{"formula": "Ge4SSe3", "sg": "No. 26", "case": "-1% uniaxial strain along [100]", "xc": "LDA", "calculated direct band gap [eV]": 0.853}
{"formula": "InAl2BN4", "sg": "No. 6", "xc": "GGA-PBEsol", "calculated direct band gap [eV]": 2.126}
{"formula": "ZnSnO2", "sg": "No. 6", "xc": "HSE06@PBE", "calculated direct band gap [eV]": 2.063}
{"formula": "PbZnSe2", "case": "isolated sheet", "xc": "LDA", "calculated direct band gap [eV]": 1.238}
{"formula": "β-carborundum", "case": "+1.2% uniaxial strain along [110]", "xc": "HSE", "calculated direct band gap [eV]": 5.903, "expt.": "unstrained SiC (cubic, F-43m): smallest direct gap = 6.0 eV (300 K)"}
{"formula": "WMoTe4", "sg": "No. 8", "case": "at 3 GPa", "xc": "GLLB-SC", "calculated direct band gap [eV]": 1.187}
{"formula": "YScInAlO6", "sg": "No. 146", "case": "+3% uniaxial strain along [1-100], other dimensions held", "xc": "HSE", "calculated direct band gap [eV]": 5.159}
{"formula": "rutile magnesium difluoride", "case": "+0.8% biaxial strain in the (001) plane", "xc": "GGA-PBE", "calculated direct band gap [eV]": 6.794, "expt.": "unstrained MgF2 (P42/mnm): optical gap = 11.8 eV (single crystal)"}
{"formula": "Sn4S5Se3", "sg": "No. 160", "xc": "GLLB-SC", "calculated direct band gap [eV]": 1.276, "expt.": "SnS1.25Se0.75 (alloy, P-3m1): optical gap = 1.71 eV (300 K, piezoreflectance)"}
{"formula": "Sb2Te2Se", "case": "isolated sheet", "xc": "HSE06@PBE", "calculated direct band gap [eV]": 1.374}
{"formula": "TaBiV2O10", "sg": "No. 6", "xc": "WC", "remark": "doubtful: the gap is so narrow that the bands may be crossed or inverted", "calculated direct band gap [eV]": 0.900}
{"formula": "cubic pyrochlore yttrium digermanate", "case": "-1.2% uniaxial strain along [111]", "xc": "HSE06@PBE", "calculated direct band gap [eV]": 5.255}
{"formula": "Ga3PAs2", "sg": "No. 156", "case": "at 6 GPa", "xc": "HSE06@PBE", "calculated direct band gap [eV]": 1.451}
{"formula": "InAl3P4", "sg": "No. 160", "case": "+1.5% biaxial strain in the (10-10) plane, other dimensions held", "xc": "WC", "calculated direct band gap [eV]": 1.800}
{"formula": "SnGeN2", "sg": "No. 46", "case": "+1% biaxial strain in the (001) plane", "xc": "r²SCAN", "calculated direct band gap [eV]": 1.718}
{"formula": "RbK5Cl6", "sg": "No. 12", "case": "+2.25% biaxial strain in the (100) plane", "xc": "r²SCAN", "calculated direct band gap [eV]": 5.625}